{"formula": "MgZn2S3", "sg": "P3m1", "case": "on the lattice of MgCd2S3", "xc": "PET-OMAD-S (machine-learned potential)", "remark": "without LO-TO splitting", "highest zone-center phonon [cm-1]": 329}
{"formula": "rhombohedral CsK2BiF6", "sg": "R3", "case": "at 3 GPa", "xc": "DFT-PBEsol", "remark": "without LO-TO splitting", "highest zone-center phonon [cm-1]": 432}
{"formula": "LiLaSTe", "sg": "P3m1", "xc": "DFT-HSE06", "remark": "without LO-TO splitting", "highest zone-center phonon [cm-1]": 355}
{"formula": "cubic TiFeCoGa", "sg": "F-43m", "xc": "SevenNet-0 (machine-learned potential)", "remark": "without LO-TO splitting", "highest zone-center phonon [cm-1]": 185}
{"formula": "VPd3", "sg": "Pm-3m", "case": "+2.4% biaxial strain in the (111) plane, other dimensions held", "xc": "DFT-r2SCAN", "remark": "not the ground state; without LO-TO splitting", "highest zone-center phonon [cm-1]": 194}
{"formula": "monoclinic Li4SnSiS6", "sg": "Cm", "xc": "DFT-r2SCAN", "remark": "without LO-TO splitting", "highest zone-center phonon [cm-1]": 581}
{"formula": "tetragonal RuPd2NiGe2", "sg": "P-4m2", "xc": "PET-OMat-S (machine-learned potential)", "remark": "without LO-TO splitting", "highest zone-center phonon [cm-1]": 274}
{"formula": "trigonal VPt2S3Se3", "sg": "P3m1", "xc": "rVV10", "remark": "without LO-TO splitting", "highest zone-center phonon [cm-1]": 319}
{"formula": "In3NAs2", "sg": "P3m1", "case": "-1% biaxial strain in the (10-10) plane", "xc": "PET-MAD-S 1.6 (machine-learned potential)", "remark": "without LO-TO splitting", "highest zone-center phonon [cm-1]": 517}
{"formula": "hexagonal ordered Ba0.5Ca0.5As", "sg": "P-6m2", "case": "+2% [1-100] uniaxial strain", "xc": "PET-OMat-S+D3(BJ) (machine-learned potential)", "remark": "without LO-TO splitting", "highest zone-center phonon [cm-1]": 209}
{"formula": "cubic CrIr3", "sg": "Pm-3m", "case": "biaxial ε_∥ = -1.5%, (110) plane", "xc": "PET-OMat-S (machine-learned potential)", "remark": "without LO-TO splitting", "highest zone-center phonon [cm-1]": 195}
{"formula": "monoclinic Sc2InAl2N5", "sg": "C2/m", "case": "+2% biaxial strain in (001), no Poisson relaxation", "xc": "DFT-r2SCAN", "remark": "without LO-TO splitting", "highest zone-center phonon [cm-1]": 717}
{"formula": "Ca2CuZn", "sg": "R3m", "xc": "r2SCAN+D3(BJ)", "remark": "without LO-TO splitting", "highest zone-center phonon [cm-1]": 208}
{"formula": "monoclinic AlGa3P2Sb2", "sg": "C2", "case": "biaxial ε_∥ = -1%, (100) plane", "xc": "DFT-PBEsol", "remark": "without LO-TO splitting", "highest zone-center phonon [cm-1]": 426}
{"formula": "trigonal BaAlZn2Ga2", "sg": "P-3m1", "xc": "PET-OMat-S (machine-learned potential)", "remark": "without LO-TO splitting", "highest zone-center phonon [cm-1]": 181}
{"formula": "trigonal HfSSe", "sg": "P3m1", "case": "at 1 GPa", "xc": "r2SCAN+D3(BJ)", "remark": "without LO-TO splitting", "highest zone-center phonon [cm-1]": 329}
{"formula": "trigonal VTa4NbC6", "sg": "P3m1", "xc": "DFT-PBEsol", "remark": "without LO-TO splitting", "highest zone-center phonon [cm-1]": 691}
{"formula": "rhombohedral AuSnAs", "sg": "R3m", "xc": "DFT-r2SCAN", "remark": "without LO-TO splitting", "highest zone-center phonon [cm-1]": 270}
{"formula": "trigonal GaAl2PAs2", "sg": "P3m1", "case": "at 4 GPa", "xc": "DFT-PBEsol", "remark": "without LO-TO splitting", "highest zone-center phonon [cm-1]": 445}
{"formula": "tetragonal Pt4Au", "sg": "I4/m", "xc": "DFT-HSE06", "remark": "doubtful: it relaxed to a cell whose proportions differ from the given one's by over 8%; without LO-TO splitting", "highest zone-center phonon [cm-1]": 167}
{"formula": "tetragonal ordered Mg0.5Hg0.5Se", "sg": "P-4m2", "case": "+3.6% biaxial strain in (001), no Poisson relaxation", "xc": "DFT-PBEsol", "remark": "without LO-TO splitting", "highest zone-center phonon [cm-1]": 242}
{"formula": "Ag2O3", "sg": "Fdd2", "case": "-3% biaxial strain in the (100) plane", "xc": "MACE-MPA-0 (machine-learned potential)", "remark": "without LO-TO splitting", "highest zone-center phonon [cm-1]": 504}
{"formula": "MoSi2-type Au2Al", "sg": "I4/mmm", "xc": "MACE-MPA-0 (machine-learned potential)", "remark": "without LO-TO splitting", "highest zone-center phonon [cm-1]": 173}
{"formula": "Ba2IrO4", "sg": "I4/mmm", "case": "+1% biaxial strain in the (110) plane", "xc": "PET-MAD-S 1.6 (machine-learned potential)", "remark": "without LO-TO splitting", "highest zone-center phonon [cm-1]": 554}
{"formula": "Nb2V3Fe", "sg": "R-3m", "case": "+3% biaxial strain in the (0001) plane, other dimensions held", "xc": "DFT-r2SCAN", "remark": "without LO-TO splitting", "highest zone-center phonon [cm-1]": 371}
{"formula": "trigonal Ga2AlAsSb2", "sg": "P3m1", "xc": "DFT-PBEsol", "remark": "without LO-TO splitting", "highest zone-center phonon [cm-1]": 326}
{"formula": "ZnTaN2", "sg": "P4/mmm", "xc": "DFT-PBEsol", "remark": "without LO-TO splitting", "highest zone-center phonon [cm-1]": 496}
{"formula": "cubic copper(I) tetracyanoborate", "sg": "P-43m", "case": "+2.4% biaxial strain in (111), no Poisson relaxation", "xc": "DFT-PBEsol", "remark": "without LO-TO splitting", "highest zone-center phonon [cm-1]": 2232}
{"formula": "orthorhombic Mg2Zn2S3Te", "sg": "Amm2", "xc": "PBE0+SOC", "remark": "without LO-TO splitting", "highest zone-center phonon [cm-1]": 382}
{"formula": "trigonal TaNb2VC4", "sg": "P3m1", "case": "fixed TaNb2SiC4 cell", "xc": "DFT-PBEsol", "remark": "without LO-TO splitting", "highest zone-center phonon [cm-1]": 678}
{"formula": "rhombohedral B5As2P3", "sg": "R3m", "xc": "GFN1-xTB (tight binding)", "remark": "without LO-TO splitting", "highest zone-center phonon [cm-1]": 772}
{"formula": "zinc-blende BeSe", "sg": "F-43m", "xc": "DFT-r2SCAN", "remark": "without LO-TO splitting", "highest zone-center phonon [cm-1]": 496, "measured": "BeSe (F-43m): highest zone-centre phonon = 501 cm⁻¹ (film, Raman scattering)"}